| formula | functional | calculated band gap by HISS [eV] | calculated excess of the least direct gap over the band gap by HISS [eV] | measured |
|---|---|---|---|---|
| cation-ordered wurtzite WZn3N4 | HISS | 4.47 | 0.16 | band gap 4.0 eV (powder, diffuse reflectance) |